Al4GaN6Sc [Cm, #8] | PET-OMAD-S (machine-learned potential) | Hill shear modulus: 170.6 GPa | VRH Young's modulus: 412.8 GPa | maximum phonon frequency at Γ (simulation cell): 763.0 cm⁻¹ | mixing enthalpy with respect to C2/m Sc5GaN6 and C2/m Al5GaN6: 49.72 meV atom⁻¹ | Poisson's ratio (Voigt–Reuss–Hill average): 0.210 | speed of sound (longitudinal, polycrystalline): 9.920 km/s
W3MoO12 [P4mm], neutral Mo-on-W antisite (site 1 of 3), 32-atom cell | HSE06@PBE | calculated largest eigenvalue gap in the neighborhood of the Fermi level: 1.797 eV | calculated E_gap (HOMO-LUMO): 1.797 eV
Pb5S3Se2(11-20) surface [R-3m, #166], 8.5 Å thick film | r2SCAN meta-GGA | electron affinity (EA): 3.2 eV
alpha-AlCaF5, neutral interstitial O, 28-atom simulation cell | HSE06@PBE | calculated largest eigenvalue gap in the neighborhood of the Fermi level: 6.207 eV | calculated E_gap (HOMO-LUMO): 6.207 eV
C2NbSi [P63mc, #186], substitutional P on the C site (next to 3 Nb and 1 Si), 1-in-16 replacement | DFT (PBE) | electronic density of states near the Fermi level (within about 0.4 eV): 0.394 states/eV per atom
La2O4Pb [Cmcm, #63] | r2SCAN meta-GGA | cell volume per atom: 18 Å3/atom
rock-salt HfN [Fm-3m], (001) surface, 9.0 Å film | DFT (PBE) (remark: doubtful: it includes the strain energy of another functional's geometry) | surface formation energy: 1.6 J/m^2
willemite-II Si3N4 [I-43d], In substituting for Si, 1 in 12 | r2SCAN meta-GGA (remark: doubtful) | net spin magnetic moment per cell: 0.001 μ_B | max. atomic spin moment ms: 0.000 μ_B
γ-HMnO2 [P21/c], neutral O vacancy (3-fold site), 32-atom cell | DFT (PBEsol) | net spin magnetic moment per cell: 0.000 μ_B | max. atomic spin moment ms: 3.453 μ_B
S2Se2TaW [Pm, #6], 2D sheet, 2L | PBE+D3(BJ) (remark: doubtful) | WF: 5.5 eV
L21 Cu2InLa, neutral missing La atom, 32-atom cell, μi = μi(pure element) | DFT (PBEsol) (remark: doubtful) | E_f: 1.5 eV
CoNi3Pd2(010) surface [Amm2, #38], 7.5 Å thick film | DFT (PBE) | WF: 4.9 eV
Cd3Hg2S3Se2 [R3m, #160] | DFT (PBE) | a: 4.285 Å | c-axis lattice parameter: 52.51 Å
MgZnO2 [R-3m], neutral Zn vacancy, under -1.6% of biaxial strain in the (0001) plane ({111} on the underlying cubic axes), 28-atom cell, from the pure elements | LAK (remark: doubtful: it includes the strain energy of another functional's geometry) | E_f: 5.4 eV
Ba2CaO9Ta3 [P-3m1, #164] | SevenNet-l3i5 (machine-learned potential) | cell volume per atom: 14 Å3/atom
Ga2Y [P6/mmm, #191], substitutional Sn on the Ga site, 25% Sn doping | DFT (PBE) | a: 4.308 Å | c-axis lattice parameter: 4.270 Å | average of the 3 shortest interatomic distances from the doping site: 2.668 Å | ΔV/V (per-atom volumes): 7.566 %
TlInP2 [R3m] | r²SCAN0 | calculated minimum direct band gap: 0.803 eV
PtSe4Sn [C2/m, #12], 2D sheet, 1 monolayer | vdW-DF-C09 | VBM depth below vacuum: 5.5 eV
NiPtSi [I-4m2, #119] | PET-OMat-S (machine-learned potential) | stiffness matrix element C44: 54.64 GPa | Poisson's ratio (Voigt–Reuss–Hill average): 0.398 | speed of sound (longitudinal, polycrystalline): 4.630 km/s | aggregate shear-wave velocity VS: 1.908 km/s | Debye temperature from elastic constants: 265.9 K
AlB5N6 [R3, #146], substitutional O on the N site (site 1 of 4), 1-in-24 replacement | DFT (PBEsol) | a: 4.582 Å | c-axis lattice parameter: 13.08 Å | average of the 3 shortest interatomic distances from the doping site: 1.567 Å | ΔV/V (per-atom volumes): 0.566 %
breithauptite (NiSb) | DFT (PBEsol) | electronic density of states near the Fermi level (within about 0.2 eV): 0.549 states/eV per atom | average vF: 5.907 10⁵ m/s
β-GaS [P63/mmc, #194], 2D sheet, 1 monolayer | revPBE+D3(BJ) (remark: doubtful: the cell isn't fully relaxed) | VBM depth below vacuum: 6.1 eV; vs experiment: GaS (P63/mmc): ionisation energy = 6.5 eV (ultraviolet photoemission in ultrahigh vacuum)
CdZnO2 [P-4m2] | DFT (PBE) (remark: doubtful) | stiffness matrix element C44: 39.75 GPa | Poisson's ratio (Voigt–Reuss–Hill average): 0.387 | speed of sound (longitudinal, polycrystalline): 4.888 km/s | aggregate shear-wave velocity VS: 2.098 km/s | Debye temperature from elastic constants: 289.9 K
HfMoN2(11-20) surface [P-6m2, #187], 9.0 Å thick film | DFT (PBEsol) | electronic density of states near the Fermi level (within about 0.2 eV): 0.546 states/eV per atom
Al4As3P [P-43m, #215] | DFT (PBE) | directionally averaged hole effective mass (harmonic mean): 0.262 mₑ
Cd3SSeTe [P3m1, #156], neutral Te on the Se site (site 2 of 2), 36-atom cell, μi = μi(pure element) | PBE+D3(BJ) (remark: doubtful: it includes the strain energy of another functional's geometry) | E_f: 0.3 eV
AlO3Y [Imma, #74], neutral missing Y atom, 40-atom simulation cell | optB88-vdW | calculated largest eigenvalue gap in the neighborhood of the Fermi level: 4.700 eV | calculated E_gap (HOMO-LUMO): 0.000 eV
TaNb2Al9 [Immm] | MACE-MPA-0 (machine-learned potential) | cell volume per atom: 15 Å3/atom
Ag4InY [F-43m, #216] | DFT (PBE) (remark: doubtful: it includes the strain energy of another functional's geometry) | E_f: -0.2 eV/atom
PTa(11-20) surface [P-6m2, #187], 13.1 Å thick film | SCAN | WF: 4.2 eV
AlAsIn2P2 [Cm, #8] | DFT-LDA | calculated bandgap energy: 0.7 eV
HfS6SnZr [P3m1, #156] | r²SCAN+rVV10 | calculated largest eigenvalue gap in the neighborhood of the Fermi level: 1.073 eV | calculated E_gap (HOMO-LUMO): 1.073 eV